VHfO<sub>4</sub> (Cmmm) / BLYP / net magnetization 0.17 μB/atom
SnSrN<sub>2</sub> (P4/nmm), at 20 GPa / DFT-r2SCAN / calculated VBM–CBM gap 1.38 eV
PbPdEu (Pnma) / PBE+U / maximum site-projected spin moment 6.750 Bohr magnetons
Rh<sub>3</sub>Te<sub>8</sub> (R-3), -2.25% uniaxial strain along [1-100], other dimensions held / DFT-PBEsol / calculated VBM–CBM gap 0.00 eV
body-centered cubic titanium / DFT-PBE / V/N 17.2 Å³/atom [experiment: volume = 17.68 Å³/atom (298 K, diffraction)]
ZnCd<sub>3</sub>Se<sub>2</sub>Te<sub>2</sub> (P3m1), -3% uniaxial strain along [0001] / SevenNet-0 (machine-learned potential) / V/N 31.1 Å³/atom
BO<sub>2</sub>N, ultrathin sheet / DFT-PBEsol (remark: doubtful) / electron affinity (EA) 7.27 eV
caesium bromide (P6<sub>3</sub>/mmc) / PBE+D4+SOC / calculated VBM–CBM gap 4.02 eV [experiment: CsBr (CsCl type, Pm-3m): band gap = 7.3 eV (mostly low-temperature values)]
Hf<sub>2</sub>SnBaO<sub>6</sub> (Amm2), +0.5% uniaxial strain along [100] / DFT-PBE / a-axis lattice constant 8.404 Å / cell parameter along the b axis 5.906 Å / c 5.998 Å / crystal density 7.909 g/cm^3 / average nearest-neighbor distance 2.159 Å / minimum distance from Ba to its nearest neighbors 2.868 Å
Ru<sub>2</sub>Si (P6<sub>3</sub>/mmc), at 3 GPa / DFT-PBE / net magnetization 0.16 μB/atom
AgInSeS (I212121), +1% biaxial strain in the (010) plane / DFT-PBE / a-axis lattice constant 6.051 Å / cell parameter along the b axis 6.021 Å / c 11.92 Å / crystal density 5.104 g/cm^3 / average nearest-neighbor distance 2.566 Å / minimum distance from S to its nearest neighbors 2.534 Å
Sc2Sn2S5, sheet, on the lattice of Sc2Ge2S5 / WC+SOC / density of states within about 0.2 eV of the Fermi energy 0.129 states/eV per atom
GeSnSeTe (R3m) / DFT-PBE / crystal density 5.829 g/cm^3 / average nearest-neighbor distance 2.872 Å / a-axis lattice constant 4.248 Å / c 21.75 Å / mean distance d<sub>avg</sub> of the 6 nearest atoms from the Ge site 2.996 Å
AgSrSF (P4/nmm), -2.4% uniaxial strain along [001] / HSE06@PBE / calculated VBM–CBM gap 2.40 eV
Ta<sub>2</sub>LiKSe<sub>6</sub> (R3) / MACE-MPA-0 (machine-learned potential) / stiffness matrix element C11 35.74 GPa / stiffness matrix element C12 63.15 GPa / stiffness matrix element C13 26.24 GPa / stiffness matrix element C33 55.86 GPa / stiffness matrix element C44 -55.75 GPa
PbRbI<sub>2</sub>Br (Pmmm), at 1.5 GPa, started as P21/m / DFT-PBEsol / V/N 39.7 Å³/atom
δ′-niobium mononitride, at 15 GPa / DFT-PBE / ρ<sub>0λ</sub> within the basal plane 24.18 10⁻¹⁶ Ω m² / out-of-plane (c-axis) ρλ product 16.35 10⁻¹⁶ Ω m²
dinickel germanide (P6<sub>3</sub>/mmc), at 20 GPa / rVV10 / density of states within about 0.2 eV of the Fermi energy 0.546 states/eV per atom
HfZr<sub>2</sub>O<sub>6</sub> (I4/mmm) / DFT-PBEsol / formation enthalpy -3.53 eV per atom
TiMoN2 (P63/mmc), on the lattice of WMoN2 / DFT-PBE / density of states within about 0.2 eV of the Fermi energy 0.366 states/eV per atom
T2-V<sub>5</sub>B<sub>2</sub>Si, -1% biaxial strain in the (001) plane / AM05 / density of states within about 0.4 eV of the Fermi energy 0.452 states/eV per atom / E(ε) − E(0) 3.786 meV per atom / mean in-plane stress σ<sub>∥</sub> (positive = tensile) -5.742 GPa
ceria (cerium(IV) oxide), -2% biaxial strain in the (111) plane / r2SCAN0 / calculated VBM–CBM gap 4.71 eV [experiment: unstrained CeO2 (cubic, Fm-3m): band gap = 3.2 eV]
InAlV<sub>6</sub> (Pm-3) / DFT-PBE / V/N 14.7 Å³/atom
Pb4C3Ge (P-4m2) / DFT-r2SCAN / calculated VBM–CBM gap 0.00 eV